Calculated properties

Crystal; Space group; System; experiment; Theory; Remark; Result
S4 Se2 Te1 Zn7; Cm; -; -; PET-OMAD-S (machine-learned potential); -; "transverse sound velocity vt of the polycrystalline aggregate 2.504 km s⁻¹; Debye temperature (elastic) 300.9 K"
CdGa2O4; Fd-3m; on the lattice of ZnGa2O4; -; GGA-PBEsol; without LO-TO splitting; highest phonon wavenumber at q = 0 (without LO–TO splitting) 791 1/cm
h-boron nitride; P63/mmc; -; band gap = 5.9 eV (hexagonal); r²SCAN+rVV10; -; calculated VBM–CBM gap 4.74 eV
Pb2CaMoO6; C2/m; -; -; GGA-PBEsol; -; conduction-band effective mass 0.78 m0
Sn2CdS2Se; P3m1; -; -; HSE; -; calculated VBM–CBM gap 0.53 eV
Br3 Cl2 In2 Tl3; Cm; -; -; HSE; -; calculated VBM–CBM gap 2.39 eV
Ag2HgSiSe4; I-42m; -; -; GGA-PBEsol; -; average volume per atom 25.1 Å³/atom
Ga2 Mg1 Se2 Te2; C2; ε_biax = +1% in the (100) plane; -; GGA-PBEsol; -; "lowest zone-centre optic mode frequency (negative when imaginary) 58.02 1/cm; one-third of the trace of the high-frequency dielectric tensor 8.099; polarization-averaged long-wavelength refractive index 2.846"
Hf1 Sc1 Ti4; P-6; -; -; GGA-PBEsol; -; "electronic density of states near the Fermi level (within about 0.4 eV) 1.113 states/eV per atom; Hill-averaged shear modulus GH 50.19 GPa; Hill-averaged Young's modulus 129.5 GPa; largest normal-mode wavenumber at the simulation cell's Brillouin-zone center 261.7 1/cm; ν_VRH 0.290; polycrystalline longitudinal sound velocity 5.225 km s⁻¹"
Ag2 Ge1 S1 Te2; Cmc21; -; -; GW (G0W0@r²SCAN); -; calculated VBM–CBM gap 0.63 eV
titanium disulphide; P42/mnm; -; TiS2 (C2/m): volume = 39.12 Å³/atom (diffraction); HSE; -; average volume per atom 19.4 Å³/atom
MgSn5; P-62m; +2.25% uniaxial strain along [0001]; -; GGA-PBEsol; without LO-TO splitting; highest phonon wavenumber at q = 0 (without LO–TO splitting) 149 1/cm
Ca1 I6 Rb1 Sb1; P312; ε_biax = +0.75% in the (0001) plane; -; HSE; -; lowest zone-centre optic mode frequency (negative when imaginary) 17.67 1/cm
B2 Bi1 P1; R3m; -; -; r²SCAN; without LO-TO splitting; highest phonon wavenumber at q = 0 (without LO–TO splitting) 762 1/cm
CaPdAlSi2; I-4m2; +1.2% biaxial strain in the (100) plane; -; r²SCAN; -; "c 10.66 Å; ρ 4.280 g/cm3; average nearest-neighbor distance 2.578 Å; shortest Ca–neighbor distance in the first coordination shell 3.123 Å; distance from Ca to its farthest first-shell neighbor 3.380 Å; ε⊥ (normal to the (100) plane) -0.829 %"
Al3 Ti2 Zn1; R-3m; -; -; GGA-PBEsol; -; "electronic density of states near the Fermi level (within about 0.2 eV) 0.622 states/eV per atom; Hill-averaged shear modulus GH 100.5 GPa; Hill-averaged Young's modulus 235.8 GPa; second-order elastic constant C11 252.9 GPa; second-order elastic constant C12 50.62 GPa; second-order elastic constant C13 54.02 GPa"